{"formula": "LaIrPd", "sg": "Imma", "case": "+1.5% biaxial strain in the (001) plane", "xc": "CHGNet 0.3.0 (machine-learned potential)", "average volume per atom [Å³ per atom]": 20.0}
{"formula": "Ga1 Mn1 Pd1 Rh1", "sg": "F4̄3m", "xc": "PET-OMat-S (machine-learned potential)", "average volume per atom [Å³ per atom]": 14.4}
{"formula": "Ti2SiBiTe2", "sg": "P-4m2", "xc": "LDA", "average volume per atom [Å³ per atom]": 20.5}
{"formula": "CoPd4In3", "sg": "P2/m", "case": "-0.8% biaxial strain in the (001) plane", "xc": "r²SCAN", "average volume per atom [Å³ per atom]": 16.4}
{"formula": "Cu8AgAu", "sg": "P2/m", "xc": "r²SCAN", "average volume per atom [Å³ per atom]": 12.9}
{"formula": "Cu4 In1 Zn1", "sg": "F4̄3m", "xc": "PET-OMat-S (machine-learned potential)", "average volume per atom [Å³ per atom]": 14.2}
{"formula": "Au1 Pd2 V1", "sg": "R3̄m", "xc": "PET-MAD-S 1.6 (machine-learned potential)", "average volume per atom [Å³ per atom]": 15.4}
{"formula": "1T-NbSe₂", "case": "-2.4% uniaxial strain along [11-20]", "xc": "GFN1-xTB (tight binding)", "average volume per atom [Å³ per atom]": 17.1, "measured": "unstrained NbSe2 (P-6m2): volume = 22.24 Å³/atom (diffraction)"}
{"formula": "Ag8Ni", "sg": "I4/mmm", "case": "+1.5% biaxial strain in the (001) plane", "xc": "r2SCAN+rVV10", "average volume per atom [Å³ per atom]": 16.3}
{"formula": "B2 Fe1", "sg": "Pmmn", "xc": "r²SCAN", "average volume per atom [Å³ per atom]": 7.6, "measured": "B2 Fe1 (P6/mmm): volume = 8.12 Å³/atom (diffraction)"}
{"formula": "Se4 Sn1 W1", "sg": "P2/m", "xc": "r2SCAN+rVV10", "average volume per atom [Å³ per atom]": 24.1}
{"formula": "C₄H₁₂Cl₂CoN₂₀", "sg": "P4nc", "case": "at 4 GPa", "xc": "PET-OMat-S (machine-learned potential)", "average volume per atom [Å³ per atom]": 9.0, "measured": "C4H12Cl2CoN20 (P4nc) at ambient pressure: volume = 10.23 Å³/atom (153 K, diffraction)"}
{"formula": "RhNi3Cu4", "sg": "I4/mmm", "xc": "r²SCAN", "remark": "doubtful", "average volume per atom [Å³ per atom]": 11.4}
{"formula": "Be5 Fe1", "sg": "F4̄3m", "case": "-3% uniaxial strain along [001]", "xc": "LDA", "average volume per atom [Å³ per atom]": 7.7}
{"formula": "Ca2 O4 Ti1", "sg": "I4/mmm", "xc": "PET-MAD-S 1.6 (machine-learned potential)", "average volume per atom [Å³ per atom]": 12.4}
{"formula": "Fe9 Pd1 Pt2", "sg": "P4/mmm", "xc": "PET-OMat-S (machine-learned potential)", "average volume per atom [Å³ per atom]": 13.0}
{"formula": "Br1 C1 N1", "sg": "R3m", "xc": "LDA", "average volume per atom [Å³ per atom]": 19.0}
{"formula": "Mg8 O16 Si3 Ti1", "sg": "Pm", "xc": "SevenNet-l3i5 (machine-learned potential)", "average volume per atom [Å³ per atom]": 10.9}
{"formula": "Au1 Sc2", "sg": "I4/mmm", "xc": "GGA-PBEsol", "average volume per atom [Å³ per atom]": 20.8}
{"formula": "Cu1 Mn1 Ni6", "sg": "P4/mmm", "xc": "HSE", "average volume per atom [Å³ per atom]": 11.5}
{"formula": "Pt2 Se7 Te1 V2", "sg": "P3m1", "case": "spins ferromagnetic", "xc": "rVV10", "average volume per atom [Å³ per atom]": 22.6}
{"formula": "N5 Sn4", "sg": "C2/m", "xc": "r²SCAN", "average volume per atom [Å³ per atom]": 13.7}
{"formula": "Ba1 Ca1 O2", "sg": "P4/mmm", "xc": "MACE-MPA-0 (machine-learned potential)", "average volume per atom [Å³ per atom]": 18.4}
{"formula": "Al3 Ga1 Os2", "sg": "C2", "xc": "PET-OMat-S (machine-learned potential)", "average volume per atom [Å³ per atom]": 14.3}
{"formula": "Al1 Fe1 Ge1", "sg": "P4/nmm", "xc": "r²SCAN", "average volume per atom [Å³ per atom]": 14.1}
{"formula": "Al3 Ga4 N7", "sg": "R3m", "xc": "HSE", "average volume per atom [Å³ per atom]": 8.8}
{"formula": "Ba1 Cr1 Li2 O4", "sg": "I4̄2m", "xc": "HSE", "average volume per atom [Å³ per atom]": 12.9}
{"formula": "C₇H₈Se", "sg": "P2₁", "case": "at 0.5 GPa", "xc": "rVV10", "average volume per atom [Å³ per atom]": 10.1}
{"formula": "Co1 Cu3 Ni1", "sg": "Imm2", "xc": "r²SCAN", "average volume per atom [Å³ per atom]": 11.2}
{"formula": "CuInSiTe4", "sg": "I-4", "xc": "HSE", "average volume per atom [Å³ per atom]": 31.8}
{"formula": "K1 N2 Ta1", "sg": "Fd3̄m", "xc": "GGA-PBEsol", "average volume per atom [Å³ per atom]": 21.6}
{"formula": "Al2PbZrO6", "sg": "R3", "case": "R3 order with 54% unlike pairs", "xc": "GGA-PBEsol", "average volume per atom [Å³ per atom]": 11.0}